Computed values

crystal  space group  system  method  remark  result  observed
ScGa$_2$AlN$_4$  Amm2, orthorhombic  neutral Al vacancy defect, 32-atom supercell  DFT (PBEsol)  -  calculated largest gap near E$_F$ 1.378 eV; calculated energy of the lowest unoccupied state relative to the highest occupied state 0.072 eV  -
HfSn2GeO8  Cmmm  -  mBJ  -  calculated largest gap near E$_F$ 3.547 eV; calculated energy of the lowest unoccupied state relative to the highest occupied state 3.547 eV  -
CdZn$_3$S$_3$Se  Pma2, orthorhombic  In dopant on a Cd site, substitution level 1/4  HSE06 hybrid DFT  -  calculated largest gap near E$_F$ 2.343 eV; calculated energy of the lowest unoccupied state relative to the highest occupied state 0.000 eV  -
Ag6CdBi17S30  Cm  -  HSE06 hybrid DFT  -  calculated largest gap near E$_F$ 1.160 eV; calculated energy of the lowest unoccupied state relative to the highest occupied state 0.000 eV  -
KFeFCl$_2$  P4/mmm, tetragonal  -  PBE0  doubtful  calculated largest gap near E$_F$ 4.919 eV  -
rhodochrosite (MnCO3)  -  neutral Mn vacancy, 40-atom cell  HSE06 hybrid DFT  -  calculated largest gap near E$_F$ 3.079 eV; calculated energy of the lowest unoccupied state relative to the highest occupied state 0.023 eV; total spin moment m$_s$ of the cell 3 Bohr magnetons; maximum site-projected spin moment 4.611 Bohr magnetons  -
HfPt$_2$S$_3$Se$_3$  P3m1, trigonal  neutral Se vacancy defect (site 1 of 3), 36-atom supercell  HSE06+D3(BJ)  -  calculated largest gap near E$_F$ 0.519 eV; calculated energy of the lowest unoccupied state relative to the highest occupied state 0.519 eV  -
CsLa$_2$CuSe$_4$  Cmcm, orthorhombic  P dopant on a Se site (next to 1 Cu), substitution level 1/16  HSE06 hybrid DFT  -  calculated largest gap near E$_F$ 1.550 eV; calculated energy of the lowest unoccupied state relative to the highest occupied state 0.000 eV  -
SrCaHf$_2$O$_6$  Imm2, orthorhombic  Zr dopant on a Hf site, substitution level 1/6  CAM-B3LYP  -  calculated largest gap near E$_F$ 8.846 eV; calculated energy of the lowest unoccupied state relative to the highest occupied state 8.846 eV  -
AgCu$_2$PS$_4$  Pmn2$_1$, orthorhombic  Br dopant on a S site (site 1 of 3), substitution level 1/16  mBEEF  -  calculated largest gap near E$_F$ 0.999 eV; calculated energy of the lowest unoccupied state relative to the highest occupied state 0.281 eV  -
Rb$_2$LiLuCl$_6$  Fm$\bar{3}$m, cubic  neutral Cl vacancy defect, 40-atom supercell  DFT (PBEsol)  -  calculated largest gap near E$_F$ 3.942 eV; calculated energy of the lowest unoccupied state relative to the highest occupied state 0.739 eV  -
ScTl2BiS4  P2/m  neutral S-on-Bi antisite, 32-atom cell  HSE06 hybrid DFT  -  calculated largest gap near E$_F$ 0.839 eV; calculated energy of the lowest unoccupied state relative to the highest occupied state 0.000 eV  -
ivsite (Na$_3$HS$_2$O$_8$)  -  N dopant on an O site (site 2 of 8), substitution level 1/32  TASK  -  calculated largest gap near E$_F$ 6.380 eV; calculated energy of the lowest unoccupied state relative to the highest occupied state 1.956 eV  -
ordered Ga$_{0.875}$Al$_{0.125}$As  Cmm2, orthorhombic  Si dopant on an As site (site 1 of 4), substitution level 1/16  DFT-LDA  -  calculated largest gap near E$_F$ 0.464 eV; calculated energy of the lowest unoccupied state relative to the highest occupied state 0.000 eV  -
LaSF  Pnma, orthorhombic  O dopant on a F site, substitution level 1/8  r2SCAN meta-GGA  -  calculated largest gap near E$_F$ 2.410 eV; calculated energy of the lowest unoccupied state relative to the highest occupied state 0.981 eV  undoped LaSF (P4/nmm): optical gap = 2.8 eV (at an unstated temperature)
Sc$_2$VO$_5$  I$\bar{4}$, tetragonal  -  PBE0  doubtful  calculated largest gap near E$_F$ 1.976 eV  -